## TaSbO5 in P2/m, +1.2% biaxial strain in the (001) plane
DFT (PBEsol) results
calculated minimum vertical band gap: 1.250 eV

## palladium monosilicide in P213
PET-MAD-S 1.6 (machine-learned potential) results
remark: without LO-TO splitting
highest phonon wavenumber at q = 0 (without LO–TO splitting): 270 cm^-1

## PdPb2 in I4/mcm, under 0.5 GPa
DFT (PBE) results
mean atomic volume: 25 Å3/atom
observed: PdPb2 (I4/mcm) at ambient pressure: volume = 22.95 Å³/atom (diffraction)

## ordered Ta0.75Nb0.25Ru in I4/mmm, +1.2% [001] uniaxial strain
DFT (PBE) results
DOS near EF (about ±0.2 eV): 0.862 states/eV per atom
σ_uniaxial (tensile > 0): 2.431 GPa

## Nb4C2PS in P-6m2, biaxial ε∥ = -1.2%, (0001) plane
SevenNet-l3i5 (machine-learned potential) results
mean atomic volume: 14 Å3/atom

## Tl3Mg in P63/mmc, -1.5% [11-20] uniaxial strain
PET-OMAD-S (machine-learned potential) results
mean atomic volume: 26 Å3/atom

## GeCSe4 in C2/m
DFT (PBEsol) results
electron band mass: 0.18 m_0

## YSc2In3N6 in C2/m, +1.5% biaxial strain in the (010) plane
PW91 results
hole conductivity effective mass (directional harmonic mean): 0.566 m_0